DFT results

tetragonal silver indium oxide (Ag2InO4) in I4_1/a, No. 88; HSE; mean atomic volume 12.0 A^3/atom
monoclinic Cu2ZnSnSe3S in Cm, No. 8; HSE; calculated bandgap energy 0.80 eV; vs experimental value: Cu2ZnSn(S0.25Se0.75)4 (alloy, kesterite, I-4): optical gap = 1.1 eV (film, solar cell absorber, S/(S+Se) ratio by EDS, external quantum efficiency)
hexagonal barium lithium gold arsenide (Ba2LiAuAs2) in P-6m2, No. 187; SevenNet-0 (machine-learned potential); bulk modulus B_0 42 GPa
Cd2SnSiAs4 in I-42m, on the lattice of Cd2SnGeAs4; HSE; calculated bandgap energy 0.00 eV
tetragonal barium selenide (BaSe2) in I4/mmm, No. 139; r²SCAN+D3(BJ); directionally averaged hole effective mass (harmonic mean) 0.750 mₑ
rhombohedral La2PtAu intermetallic in R-3m, No. 166; LDA; calculated bandgap energy 0.00 eV
hexagonal NbSi2; r²SCAN; density of states within about 0.2 eV of the Fermi energy 0.352 states/eV per atom
trigonal Ti3Nb3C4Si2 in P3m1, No. 156; PET-OMAD-S (machine-learned potential) (remark: without LO-TO splitting); highest optical phonon frequency at Γ 644 cm⁻¹
orthorhombic rubidium sodium gold oxide (RbNa2AuO2) in Pnnm, No. 58; HSE; mean atomic volume 19.2 A^3/atom; vs experimental value: volume = 18.90 Å³/atom (diffraction)
TiNb3B4 in Cm; HSE; lowest q = 0 optical phonon frequency ν_opt (minus sign if imaginary) 236.2 cm⁻¹
BaNi3 in R-3m, -2% uniaxial strain along [0001]; r²SCAN; cell parameter a 4.091 Å; lattice parameter c 15.63 Å; D_calc 6.892 g/cm3; average nearest-neighbor distance 2.483 Å; minimum first-shell distance around Ba 2.818 Å; maximum first-shell Ba–neighbour separation r_max 2.818 Å
triclinic Hg2AsI2 in P-1, No. 2, at a pressure of 4 GPa; r²SCAN+D3(BJ); cell parameter a 6.686 Å; b-axis lattice constant 7.115 Å; lattice parameter c 7.287 Å; D_calc 8.333 g/cm3; average nearest-neighbor distance 2.588 Å; minimum first-shell distance around I 2.737 Å
Ga3AlN4 in P-43m, +2.4% biaxial strain in the (001) plane, other dimensions held; PET-OMat-S (machine-learned potential); E(ε) − E(0) 15.25 meV/atom; average in-plane stress (tensile positive) 8.439 GPa
monoclinic GeCu2O4 in C2/c, No. 15, -1.2% [100] uniaxial strain; HSE; lowest q = 0 optical phonon frequency ν_opt (minus sign if imaginary) 114.3 cm⁻¹
CaMgPd2Si2 in P-3m1; GAM; ΔH_f -0.44 eV atom⁻¹
LiAg2La3O6 in C2/m; r²SCAN (remark: without LO-TO splitting); highest optical phonon frequency at Γ 610 cm⁻¹
epsilon-FeSi-type NiSi, +2.4% [111] uniaxial strain; r²SCAN; density of states within about 0.2 eV of the Fermi energy 0.315 states/eV per atom; E(ε) − E(0) 4.104 meV/atom; tension-positive uniaxial stress 4.604 GPa
triclinic molybdenum tungsten sulfide (Mo3WS12) in P1, No. 1; r²SCAN (remark: without LO-TO splitting); highest optical phonon frequency at Γ 565 cm⁻¹
orthorhombic Cs2TeS2 in Cmc2_1, No. 36; r²SCAN; mean atomic volume 37.3 A^3/atom
rhombohedral Ba2CoGa intermetallic in R3m, No. 160, in the Ba2PtGa lattice; PBEsol+DMFT; calculated bandgap energy 0.00 eV
Na2BaSrSb2 in P-4m2; GGA-PBEsol; elastic constant C13 15.28 GPa; elastic constant C33 43.91 GPa; elastic constant C44 9.22 GPa; VRH Poisson's ratio 0.303; longitudinal acoustic velocity (polycrystalline average) 3.267 km s⁻¹; v_t (polycrystal) 1.736 km s⁻¹
tetragonal Ti6Mn4FeRu intermetallic in I4/mmm, No. 139; PET-OMat-S (machine-learned potential); bulk modulus B_0 168 GPa
LuAl2Si2 in P-3m1, +1.6% biaxial strain in the (0001) plane, other dimensions held; HSE; lowest q = 0 optical phonon frequency ν_opt (minus sign if imaginary) 144.0 cm⁻¹
rhombohedral La2BCl in R-3m, No. 166; GGA-PBEsol; calculated bandgap energy 0.00 eV